DFT results

rev-vdW-DF2 run on As1 Cl1 Si1 (space group Pmn2₁) finished: computed E_gap = 1.67 eV
hybrid DFT (HSE06) run on SrSnS2 (space group R-3m) finished: computed E_gap = 1.90 eV
DD-r²SCANH with spin-orbit coupling run on Ga2 Ni1 Se4 (space group I4/m) finished: computed E_gap = 2.16 eV
DFT-PBEsol run on Th3C2As (space group P-3m1) finished: computed E_gap = 0.00 eV
hybrid DFT (HSE06) run on Hg(IO3)2 (space group P-3) finished: computed E_gap = 3.52 eV
hybrid DFT (HSE06) run on Cu1 Hg1 Se2 Tl1 (space group Pnma) finished: computed E_gap = 0.93 eV
hybrid DFT (HSE06) run on Br2 La1 O1 (space group C2/m) finished: computed E_gap = 3.15 eV
hybrid DFT (HSE06) run on Mn5Se4S (space group R-3m) finished: computed E_gap = 2.36 eV
DD-r²SCANH with spin-orbit coupling run on Ba1 F6 Ge1 (space group R-3m) finished: computed E_gap = 12.17 eV
hybrid DFT (HSE06) run on Br3 Ca1 I1 Sr1 (space group Pc) finished: computed E_gap = 5.01 eV
DD-RSH-CAM with spin-orbit coupling run on As1 Ga1 O4 (space group I-4) finished: computed E_gap = 8.72 eV
hybrid DFT (HSE06) run on O19 P8 (space group Pm) finished: computed E_gap = 6.74 eV
hybrid DFT (HSE06) run on Al3 F13 In2 K2 (space group P-1) finished: computed E_gap = 3.13 eV
hybrid DFT (HSE06) run on Ca2PbF6 (space group Immm) finished: computed E_gap = 6.28 eV
hybrid DFT (HSE06) run on Al1 O4 Ta1 (space group P2/c) finished: computed E_gap = 5.31 eV
hybrid DFT (HSE06) run on Rb3NaF4 (space group R-3m) finished: computed E_gap = 7.68 eV
DD-r²SCANH with spin-orbit coupling run on Bi1 Na1 O2 (space group C2/c) finished: computed E_gap = 2.56 eV
hybrid DFT (HSE06) run on Cs1 Cu2 Rb1 Se2 (space group Amm2) finished: computed E_gap = 2.54 eV
DFT (r2SCAN) run on O9 Sb2 Sr3 Zn1 (space group P-3m1) finished: computed E_gap = 1.53 eV
hybrid DFT (HSE06) run on Bi1 Na1 O6 Ti2 (space group P4mm) finished: computed E_gap = 3.14 eV [measured: Bi0.5Na0.5TiO3 (rhombohedral perovskite, R3c): band gap = 3.3 eV]
DD-r²SCANH with spin-orbit coupling run on Ag1 Cl5 Cs2 Ge1 (space group Cm) finished: computed E_gap = 3.46 eV
hybrid DFT (HSE06) run on Cs1 Cu1 H2 (space group C2/c) finished: computed E_gap = 2.32 eV
DFT (r2SCAN) run on SmNb17O44 (space group I-4) (remark: 4f levels left out) finished: computed E_gap = 2.54 eV
r²SCAN+rVV10 run on SnIF (space group Pmn21) finished: computed E_gap = 2.05 eV